DFT results

When unstrained HfO2 (monoclinic, P21/c) is measured, the band gap is 5.7 eV.
Q: What does hybrid DFT (HSE06) give for monoclinic HfO₂ (P2₁/c) ([100]–[010] shear strain: +1.5%)?
A: The calculated band gap Eg is 5.69 eV.

Task: estimate the BEEF-vdW result for La₃PS₂ (C2/m).
Answer: calculated band gap Eg 0.00 eV

Q: What does r²SCAN+D4 give for Li4AuBr5 (R3m)?
A: The calculated band gap Eg is 1.73 eV.

Task: estimate the DFT (r2SCAN) result for RaAlInTe₄ (I222) (uniaxial [100] strain of -2.4%).
Answer: calculated band gap Eg 1.46 eV

Task: estimate the PBEsol+SOC result for BaLaCu₂Sn₂ (P-3m1).
Answer: calculated band gap Eg 0.00 eV

Q: What does hybrid DFT (HSE06) give for Mg₂TiCu (I4/mmm)?
A: The calculated band gap Eg is 0.00 eV.

Task: estimate the GAM result for GaAlB2P4 (Pm).
Answer: calculated band gap Eg 0.90 eV

Q: What does DFT (r2SCAN) give for CoAl₃ (P4/mmm) (in the TiAl₃ lattice)?
A: The calculated band gap Eg is 0.00 eV.

Task: estimate the DD-RSH-CAM+SOC result for Rb₂ScInI₂Br₄ (P-1).
Answer: calculated band gap Eg 4.14 eV

Q: What does hybrid DFT (HSE06) give for NiCuAg₂ (C2/m) (remark: doubtful: the cell isn't fully relaxed)?
A: The calculated band gap Eg is 0.00 eV.

Task: estimate the HISS result for AgMn₂InTe₄ (I-42m).
Answer: calculated band gap Eg 2.43 eV

Task: estimate the hybrid DFT (HSE06) result for Cu₂InGaSe₄ (I-4) (uniaxial [110] strain of +2%).
Answer: calculated band gap Eg 1.05 eV

Q: What does DFT-LDA give for YTi₂Rh₃ (P4/mmm)?
A: The calculated band gap Eg is 0.00 eV.

Task: estimate the DFT (PBEsol) result for Bi2SiO5 (Cmc21) (+1.2% shear strain between [001] and [010]).
Answer: calculated band gap Eg 2.71 eV

As measured, unstrained GeO2 (rutile, P42/mnm) has a band gap of 4.68 eV.
Task: estimate the TPSSh result for α-PbO2-type GeO₂ ([010]–[100] shear strain: +3%).
Answer: calculated band gap Eg 3.31 eV

Experiment gives unstrained InSb (zincblende, F-43m) a band gap of 0.18 eV (298 K).
Q: What does DFT (r2SCAN) give for zinc-blende InSb (F-43m) (+1.2% uniaxial strain along [110]) (remark: doubtful: the gap is so narrow that the bands may be crossed or inverted)?
A: The calculated band gap Eg is 0.02 eV.

Measurements on In0.75Ga0.25P (P63mc) find a band gap of 1.6 eV (nanostructure, 10 K, photoluminescence assigned to band-to-band emission).
Task: estimate the hybrid DFT (HSE06) result for In3GaP4 (Amm2).
Answer: calculated band gap Eg 1.42 eV

Task: estimate the hybrid DFT (HSE06) result for Ba₂SrAl₂MoO₉ (P-3m1).
Answer: calculated band gap Eg 2.83 eV

As measured, unstrained As2SSe2 (amorphous) has an optical gap of 1.62 eV (298 K, photon energy where absorption coefficient is about 8 cm-1, optical transmission).
Q: What does HSE06+D3(BJ) give for As2SSe2 (R-3m) (-1.5% biaxial strain in the (0001) plane)?
A: The calculated band gap Eg is 0.78 eV.

Q: What does hybrid DFT (HSE06) give for Ti₄Bi₂Sb₅As (Amm2) (+1.2% (010) biaxial strain)?
A: The calculated band gap Eg is 0.00 eV.

Q: What does SG4 give for Sn₆STe₅ (P-3m1) (at 2 GPa)?
A: The calculated band gap Eg is 0.00 eV.

Q: What does rVV10 give for MoOBr2I2 (C2/m)?
A: The calculated band gap Eg is 0.00 eV.

Q: What does hybrid DFT (HSE06) give for CuAuSn₂Sb₂ (P-4m2)?
A: The calculated band gap Eg is 0.00 eV.

Measurements on unstrained TiSi2 (C49, Cmcm) find a band gap of 0 eV (metallic, no gap).
Q: What does hybrid DFT (HSE06) give for C49 TiSi2 (Cmcm) (+3% uniaxial strain along [001])?
A: The calculated band gap Eg is 0.00 eV.

Q: What does DSH give for H₂AsPZrO₆ (P3m1)?
A: The calculated band gap Eg is 8.38 eV.

Q: What does hybrid DFT (HSE06) give for TiRuNiAl (F-43m) (in the TiFeNiAl lattice)?
A: The calculated band gap Eg is 0.00 eV.

Task: estimate the BEEF-vdW result for MoIr₂Ga (P4/mmm).
Answer: calculated band gap Eg 0.00 eV

Task: estimate the HSE12s result for SrCaPI (R3m).
Answer: calculated band gap Eg 2.34 eV

Task: estimate the hybrid DFT (HSE06) result for NaAgAl₂S₄ (I-4) (-2% (001) biaxial strain).
Answer: calculated band gap Eg 3.66 eV

Q: What does rev-vdW-DF2 give for TiTaSi₄ (F222)?
A: The calculated band gap Eg is 0.00 eV.

Task: estimate the GW (G₀W₀@r²SCAN) result for K2NiF4-type Ba₂ZrO₄ (-4.5% (001) biaxial strain).
Answer: calculated band gap Eg 4.71 eV

Task: estimate the rVV10 result for ordered Ta₀.₅Nb₀.₅W₅ (P-1).
Answer: calculated band gap Eg 0.00 eV